DFT results

AuSnSb (space group C2) by TM (remark: doubtful: it relaxed to a cell whose proportions differ from the given one's by over 8%) -> volume 25.6 Å³/atom
TiMoPd4 (space group C2/m, no. 12) by DFT (r2SCAN) -> elastic Debye temperature 382.3 K
ordered Ba0.25Sr0.5Ca0.25S (space group Cmmm, no. 65), -2% (001) biaxial strain by PBEsol+D3 -> volume 25.7 Å³/atom
vysotskite (palladium sulfide) (space group P42/m, no. 84), +2.4% axial strain in the [100] direction by r2SCAN0 -> theoretical smallest direct gap 1.925 eV; vs observed: unstrained PdS (P42/m): band gap 1.6 eV
β-lead(II) oxide, +1.6% axial strain in the [001] direction by r2SCAN+D3(BJ) -> volume 19.4 Å³/atom; vs observed: unstrained PbO (Pbcm): volume 19.30 Å³/atom (diffraction)
Mg2AgO6I (space group R3, no. 146) by HSE03 -> theoretical band gap 1.93 eV
Ag3VS3Te (space group R3m, no. 160) by DFT (PBEsol) (remark: without LO-TO splitting) -> highest zone-center phonon frequency 400 cm-1
MnCo3Ge2O8 (space group Imma, no. 74) by PBE+U -> net magnetic moment 0.14 μB/atom
Mn5Fe4Rh (space group P4/mmm, no. 123) by DFT (PBEsol) -> net magnetic moment 1.60 μB/atom
La2Y3LuO9 (space group P3m1, no. 156), -1.6% (10-10) biaxial strain by hybrid DFT (HSE06) -> theoretical smallest direct gap 5.521 eV, energy relative to the unstrained cell 2.168 meV/atom, mean in-plane stress, positive in tension -1.511 GPa
spinel trinickel tetrasulfide by DFT (r2SCAN) -> density of states within about 0.4 eV of the Fermi level 0.584 states/eV per atom
BaNb5O8 (space group P4/m, no. 83), -0.75% (001) biaxial strain by DFT (r2SCAN) -> lattice constant a 6.573 Å, lattice constant c 4.128 Å, density 6.795 g/cm³, mean distance to the nearest neighbour 2.127 Å, shortest distance from O to its first shell of neighbours 2.067 Å, longest distance from O to its first shell of neighbours 2.142 Å
Gd3S2F4 (space group I4/mmm, no. 139) by DFT (PBEsol) -> volume 16.1 Å³/atom
TaPtS4 (space group P2/m, no. 10), external pressure of 2 GPa by v2-sregTM -> density of states within about 0.2 eV of the Fermi level 0.548 states/eV per atom
Ag3Cl5 (space group C2/m, no. 12), +3% axial strain in the [010] direction by DFT (r2SCAN) -> volume 24.8 Å³/atom
Ni2GaS4 (space group Fd-3m, no. 227) by DFT (r2SCAN) -> density 4.548 g/cm³, mean distance to the nearest neighbour 2.315 Å, lattice constant a 9.730 Å, mean distance from the Ni site to its 6 nearest neighbours 2.319 Å
GaAl2P3 (space group P3m1), +0.8% uniaxial strain along [0001] by GFN1-xTB (tight binding) (remark: without LO-TO splitting) -> highest zone-center phonon frequency 384 cm-1
KLi2LaI6 (space group R3, no. 146) by TPSS -> theoretical smallest direct gap 3.457 eV
SmAgO3 (space group Pm-3m, no. 221) by PET-OMat-S (machine-learned potential) -> longitudinal speed of sound in a polycrystal 5.199 km/s, transverse speed of sound in a polycrystal 2.312 km/s, elastic Debye temperature 327.6 K
W6PtRh (space group P4/mmm, no. 123) by MS0 -> density of states within about 0.2 eV of the Fermi level 0.846 states/eV per atom
Ge4SF6 (space group R3) by r2SCAN+rVV10 -> formation energy -1.81 eV/atom
PbMoF6 (space group R-3, no. 148) by DFT (r2SCAN) (remark: doubtful: it includes the strain energy of another functional's geometry) -> formation energy -2.63 eV/atom
Ti3Sn (space group Pm-3m, no. 221), -2.4% (110) biaxial strain by rev-vdW-DF2 (remark: doubtful) -> mean Fermi velocity 1.902 10⁵ m/s
Tl2NaSmCl6 (space group Fm-3m, no. 225) by DFT (r2SCAN) -> volume 30.1 Å³/atom